Simulation summary

formula, space group, case, theory, volume [Å^3/atom], expt.
SrAlF₅ (strontium aluminum fluoride), "P2₁/m, monoclinic", -, r²SCAN, 12.4, "SrAlF5 (P21/c): volume 12.76 Å³/atom (295 K, diffraction)"
Nb₄O₅I₁₀, "C2, monoclinic", -, HSE06+D3, 28.8, -
NaCo₂TeO₆, "Fdd2, orthorhombic", -, r²SCAN+U, 11.3, -
Lu₃HfIr₄, "Im-3m, cubic", -, PBE, 18.6, -
NaBaGaH₆, "P3m1, trigonal", spin-unpolarized, r²SCAN, 12.1, -
SrPd₄Si₄, "P4₂/nmc, tetragonal", -, r²SCAN, 16.9, -
NaGaS2, I-42d, -, vdW-DF3-opt2, 22.7, -
Sr₂NF (strontium nitride fluoride), "Fd-3m, cubic", -, HSEsol, 18.3, -
Co₂NiGa₂, "I4/mmm, tetragonal", -, r²SCAN, 11.8, -
Y₉Cu, "P4/mmm, tetragonal", -, r²SCAN, 30.9, -
UNiGe, "Pnma, orthorhombic", -, r²SCAN, 17.9, -
wurtz-kesterite Li₂CoSnS₄, -, -, PBE, 21.5, "volume 21.15 Å³/atom (296 K, diffraction)"
epsilon-ferric oxide, -, -, r²SCAN+U, 10.7, volume 10.56 Å³/atom (diffraction)
(SBr3)(SO3Cl), P-1, -, r²SCAN+D4, 24.5, -
KF, Pm-3m, -, r²SCAN, 16.1, KF (Fm-3m): volume 19.11 Å³/atom (diffraction)
MgFe₂O₄ (magnesium ferrite), "R3m, rhombohedral", -, r²SCAN, 10.6, MgFe2O4 (P4122): volume 9.98 Å³/atom (diffraction)